Computed values

Task: estimate the PBEsol result for GeTiCSn [Pmm2] (cell parameters taken from GeSiCSn).
Answer: mean distance to the nearest neighbour 2.146 Å and mean distance from the Ti site to its 2 nearest neighbours 1.952 Å

Q: What does LDA give for ScFeGe [P-62m] (spin-polarized, FM)?
A: The calculated band gap is 0.00 eV.

Q: What does PBEsol give for InGaAl4N6 [Cm]?
A: The mean electron mass is 0.25 electron masses.

Task: estimate the PBE result for Pb2HfSnO6 [R3m].
Answer: density 9.292 g/cm³, mean distance to the nearest neighbour 2.135 Å, lattice constant a 5.858 Å, lattice constant c 14.57 Å and mean distance from the Hf site to its 6 nearest neighbours 2.092 Å

Q: What does PBE give for B3 AlAs (ε = -3% along [111], all other strain components zero)?
A: The energy relative to the unstrained cell is 9.375 meV/atom and the uniaxial stress, positive in tension is -4.261 GPa.

Task: estimate the PBEsol result for NiB [Cmcm] (uniaxial [001] strain of +0.75%).
Answer: longest distance from B to its first shell of neighbours 1.795 Å and mean transverse strain -0.255 %

Task: estimate the PBEsol result for orthorhombic perovskite RbNbO3 ((001)-plane biaxial strain: -3%).
Answer: energy relative to the unstrained cell 26.75 meV/atom and mean in-plane stress, positive in tension -10.71 GPa

Task: estimate the r2SCAN result for PbFCl-type YOCl.
Answer: calculated band gap 5.61 eV

Q: What does PBE give for HCdOCl [P63mc] (ε = +2.4% along [11-20], all other strain components zero)?
A: The energy relative to the unstrained cell is 1.849 meV/atom and the uniaxial stress, positive in tension is 1.752 GPa.

Task: estimate the SCAN result for CaCN2 [R-3m] (uniaxial [11-20] strain of -1.2%).
Answer: mean electron mass 0.59 electron masses

Task: estimate the r2SCAN result for Hg3SeTe2 [I-4m2].
Answer: lattice constant a 4.571 Å, lattice constant c 19.27 Å, density 7.720 g/cm³ and mean distance to the nearest neighbour 2.775 Å

Task: estimate the LAK result for Sr2TiMoS6 [I4/m] (remark: doubtful: it includes the strain energy of another functional's geometry).
Answer: energy of formation -1.54 eV per atom

Q: What does PET-MAD-S 1.6 (machine-learned potential) give for SiSn [P63mc]?
A: The energy relative to the P-3m1 structure is -81.26 meV/atom.

Task: estimate the PBEsol result for CaO2 [I4/mmm] (remark: doubtful).
Answer: hole mass (harmonic mean over directions) 1.829 m_e

Q: What does r2SCAN give for BaSr2Hf3O9 [P-3m1] (remark: doubtful)?
A: The hole mass (harmonic mean over directions) is 1.249 m_e.

Q: What does PBEsol give for ordered ZnS0.5Se0.5 [P-4m2]?
A: The volume is 20.7 Å³ per atom.

Task: estimate the GFN1-xTB (tight binding) result for WS2 [R-3m].
Answer: density of states within about 0.2 eV of the Fermi level 0.347 states/eV per atom and mean Fermi velocity 4.504 10⁵ m/s

Task: estimate the PBE0@PBE result for ordered Sn0.2Si0.3Ge0.5 [Imm2] (uniaxial [010] strain of +1.5%).
Answer: calculated smallest direct gap 1.432 eV

Q: What does rSCAN give for Cd2SbCl [R-3m]?
A: The density of states within about 0.2 eV of the Fermi level is 0.250 states/eV per atom and the mean Fermi velocity is 6.869 10⁵ m/s.

Task: estimate the AM05 result for Zr5Al2C3 [R-3m] ((11-20) in-plane biaxial strain of +1.6%, no out-of-plane cell relaxation).
Answer: density of states within about 0.2 eV of the Fermi level 0.309 states/eV per atom

Task: estimate the PBEsol result for VMoO5 [I4mm].
Answer: energy of formation -2.08 eV per atom

Task: estimate the MACE-MPA-0 (machine-learned potential) result for ZrNb2MoN4 [P2/m] (uniaxial [010] strain of +0.8%).
Answer: energy relative to the unstrained cell 0.767 meV/atom and uniaxial stress, positive in tension 2.772 GPa

Q: What does PBE give for Ti4C3N [R-3m]?
A: The volume is 10.0 Å³ per atom.

Experimentally, InSb (F-43m) has a shear modulus of 22.1 GPa (isotropic average of measured elastic constants), a Young's modulus of 61.9 GPa (zincblende, isotropic polycrystal average), a C11 of 67.2 GPa (ZnS type, single crystal, adiabatic), a C12 of 36.7 GPa (ZnS type, single crystal, adiabatic), a C44 of 30 GPa (cubic, single crystal, 298 K, adiabatic) and a Poisson's ratio of 0.27 (sphalerite).
Task: estimate the PBE result for zinc-blende InSb.
Answer: shear modulus (Hill average) 19.22 GPa, Young's modulus (Hill average) 49.09 GPa, elastic constant C11 53.81 GPa, elastic constant C12 28.15 GPa, elastic constant C44 25.20 GPa and Poisson's ratio (Hill average) 0.277